First-principles data

We ran DFT-r2SCAN on Ba2TbSbO6 (Fm-3m, #225) and found that its incompressibility is 145 GPa.

We ran DFT-r2SCAN on Na3InP2 (P21/c, #14) and found that its incompressibility is 38 GPa.

When Sc2Al3C3N (P63/mmc) is calculated with DFT-r2SCAN, the incompressibility is 184 GPa.

As measured, Sb2O3 (Pccn) has a bulk modulus of 27 GPa (powder, high-pressure X-ray diffraction). When Sb2O3 (P42/nmc) is calculated with r2SCAN+rVV10, the incompressibility is 33 GPa.

We ran DFT-r2SCAN on MgTi2CN2 (P-3m1, #164) and found that its incompressibility is 230 GPa.

We ran DFT-PBEsol on AgSn3P4 (Pm-3m, #221) and found that its incompressibility is 91 GPa.

When CsUNbO6 (P21/c, #14) is calculated with DFT-r2SCAN, the incompressibility is 34 GPa.

When LiUNbO6 (P21/c, #14) is calculated with DFT-r2SCAN, the incompressibility is 105 GPa.

We ran DFT-r2SCAN on NaLi2NbS4 (I-42m, #121) and found that its incompressibility is 28 GPa.

We ran r2SCAN+rVV10 on SrSbS2Cl (Pnma, #62) and found that its incompressibility is 35 GPa.

When CsCl-type YbAg is calculated with DFT-r2SCAN, the incompressibility is 53 GPa.

When Pa2C2O (P-3m1) is calculated with DFT-r2SCAN, the incompressibility is 170 GPa.